First-principles data

DFT (r2SCAN) gives GaAu₂BS₄ in I4̄, no. 82 (remark: doubtful) a mean electronic dielectric constant ε∞ of 9.017 and a directionally averaged long-wavelength refractive index of 3.003.
Experimentally, Nb2CaO6 (Pbcn) has a refractive index of 2.1 (along b, immersion in S-Se melts). r²SCAN+D3(BJ)-ATM gives Nb₂CaO₆ in C2/m, no. 12 a mean electronic dielectric constant ε∞ of 3.962 and a directionally averaged long-wavelength refractive index of 1.990.
DFT-PBEsol gives BiYK₂Se₄ in P2/m, no. 10 a mean electronic dielectric constant ε∞ of 7.045 and a directionally averaged long-wavelength refractive index of 2.654.
DFT (r2SCAN) gives Zn₂CdMgTe₃S in Cm, no. 8 (remark: doubtful) a mean electronic dielectric constant ε∞ of 6.621 and a directionally averaged long-wavelength refractive index of 2.573.
r²SCAN+D3(BJ) gives BaIn2O4 in P21/m a mean electronic dielectric constant ε∞ of 3.923 and a directionally averaged long-wavelength refractive index of 1.981.
DFT (r2SCAN) gives Cd4Al3GaAs4O4 in P1 (on the lattice of Mg4Al3GaAs4O4) (remark: doubtful) a mean electronic dielectric constant ε∞ of 7.714 and a directionally averaged long-wavelength refractive index of 2.777.
In experiments on ZrBaO3 (Pm-3m), the electronic permittivity is 4. AM05 gives ZrBaO₃ in I4/mcm, no. 140 a mean electronic dielectric constant ε∞ of 4.915, a directionally averaged long-wavelength refractive index of 2.217 and a birefringence (ne − no) of 0.009.
DFT-PBEsol predicts that Ca4AsPF2 in Pmm2 (remark: doubtful) has a mean electronic dielectric constant ε∞ of 6.717 and a directionally averaged long-wavelength refractive index of 2.592.
DFT (r2SCAN) gives Cu2Al2SeSTe2 in C2 (+3% uniaxial strain along [010], other dimensions held) (remark: doubtful) a mean electronic dielectric constant ε∞ of 7.586 and a directionally averaged long-wavelength refractive index of 2.754.
In the lab, LuF3 (Pnma) shows an electronic permittivity of 2.367 (along b, 295 K, polarized infrared reflectance) and a refractive index of 1.525 (at 589 nm). r²SCAN+D3(BJ)-ATM gives LuF₃ in Pm3̄m, no. 221 (initialized in Pm-3m symmetry) a mean electronic dielectric constant ε∞ of 1.945, a directionally averaged long-wavelength refractive index of 1.395 and a birefringence (ne − no) of 0.000.
DFT-PBEsol gives Cs2PoBrCl5 in I4mm (+3% biaxial strain in the (100) plane) a mean electronic dielectric constant ε∞ of 3.251, a directionally averaged long-wavelength refractive index of 1.803 and a lowest optical-branch frequency at the BZ center (negative for an imaginary mode) of 13.01 1/cm.
DFT-PBEsol predicts that CdZnGeO4 in Imma (remark: doubtful) has a mean electronic dielectric constant ε∞ of 4.917, a lattice thermal conductivity at 300 K, averaged over x, y and z of 3.695 W/(m K), an average κL at 300 K (isotopically pure) of 3.722 W/(m K) and a directionally averaged long-wavelength refractive index of 2.217.
DFT-PBEsol gives LiNaKCsTe₂ in Pmm2, no. 25 a mean electronic dielectric constant ε∞ of 4.529 and a directionally averaged long-wavelength refractive index of 2.128.
DFT-PBEsol predicts that SnCaK₂O₄ in P2/m, no. 10 has a mean electronic dielectric constant ε∞ of 3.654 and a directionally averaged long-wavelength refractive index of 1.911.
DFT-PBEsol gives CdK₂SiTe₄ in I4̄2m, no. 121 (remark: doubtful) a mean electronic dielectric constant ε∞ of 7.351 and a directionally averaged long-wavelength refractive index of 2.711.
DFT (r2SCAN) gives LuSbO₄ in I4₁/a, no. 88 a mean electronic dielectric constant ε∞ of 4.236, a directionally averaged long-wavelength refractive index of 2.058 and a birefringence (ne − no) of -0.046.
DFT (LDA) gives Ba2GaTaO6 in Fm-3m a mean electronic dielectric constant ε∞ of 4.887, a directionally averaged long-wavelength refractive index of 2.211, a birefringence (ne − no) of 0.000 and a lowest optical-branch frequency at the BZ center (negative for an imaginary mode) of 137.2 1/cm.
DFT-PBEsol gives Zn₇MgO₈ in P3m1, no. 156 (under biaxial strain of -3% in the (0001) plane) (remark: doubtful) a mean electronic dielectric constant ε∞ of 4.774 and a directionally averaged long-wavelength refractive index of 2.185.
DFT-PBEsol predicts that ScInAg₂Se₃S in P1, no. 1 (remark: doubtful) has a mean electronic dielectric constant ε∞ of 8.058 and a directionally averaged long-wavelength refractive index of 2.839.
DFT-PBEsol predicts that Al₂Sc₂GeO₈ in C2/m, no. 12 has a mean electronic dielectric constant ε∞ of 3.975 and a directionally averaged long-wavelength refractive index of 1.994.
DFT (r2SCAN) predicts that MgBaTeSe in Pm, no. 6 has a mean electronic dielectric constant ε∞ of 6.012 and a directionally averaged long-wavelength refractive index of 2.452.
DFT-PBEsol predicts that AlYCO in R3̄m, no. 166 (remark: doubtful) has a mean electronic dielectric constant ε∞ of 8.680 and a directionally averaged long-wavelength refractive index of 2.946.
DFT-PBEsol gives YAcRb₂Te₄ in P2/m, no. 10 a mean electronic dielectric constant ε∞ of 6.294 and a directionally averaged long-wavelength refractive index of 2.509.
r²SCAN+D3(BJ)-ATM gives NbFr₂SeI₃Cl₂ in Cm, no. 8 (remark: doubtful) a mean electronic dielectric constant ε∞ of 4.007 and a directionally averaged long-wavelength refractive index of 2.002.